DFT results

crystal & space group & method & volume [Å^3/atom] & experiment \\
\hline
Na2BaSiTe4 & I-42m, No. 121 & PBEsol & 34 & - \\
VOBr & Pmmn & r²SCAN+D3(BJ) & 18 & volume = 17.92 Å³/atom (diffraction) \\